First-principles data

Crystal  Symmetry  System  Method  Remark  V/N [Å^3/atom]  expt.
9R-BaSiO3  -  +1.2% biaxial strain in the (11-20) plane  PET-OMat-S (machine-learned potential)  -  12.5  -
ruthenium silicide (Ru3Si2)  P-3m1, #164  -  SCAN  -  13.6  -
BaYTe2F  P4/mmm, #123  -  PET-MAD-S 1.6+D3(BJ) (machine-learned potential)  -  31.5  -
scandium yttrium bismuth oxide (Sc6YBiO12)  R-3, #148  -  MACE-MPA-0 (machine-learned potential)  -  13.3  -
6H-SiC  -  +2% biaxial strain in the (11-20) plane  GFN1-xTB (tight binding)  -  11.6  unstrained SiC (6-layer polytype, P63mc): volume = 10.36 Å³/atom (diffraction)
terbium ruthenium boride (TbRu2B2)  I4/mmm, #139  -  HSE06  -  14.8  -
Sc4Te3  R-3m  -  rVV10  -  26.5  -
Ru5Ge  P2/m  -1% uniaxial strain along [010]  r²SCAN  -  13.7  -
Ce2O2S  P-3m1, #164  -  PBEsol  -  17.6  -
KNa3S4O10  Pm, #6  -  PBEsol  -  16.5  -
B4P2NSb  P-4m2, #115  -  GFN1-xTB (tight binding)  -  11.5  -
GeO2  Pa-3, #205  -  r²SCAN  -  8.7  GeO2 (P42/mnm): volume = 9.23 Å³/atom (diffraction)
manganese platinum bromide (MnPtBr6)  R-3, #148  -  PBEsol  not the ground state  25.1  -
GaAl2As3  I-4m2  -1.2% biaxial strain in the (110) plane  r²SCAN  -  22.5  -
Zn7S3Te4  Imm2  -  Stillinger-Weber (force field)  -  24.7  -
MgSn5 intermetallic  Cmmm, #65  -  HSE06  doubtful: it relaxed to a cell whose proportions differ from the given one's by over 8%  26.1  -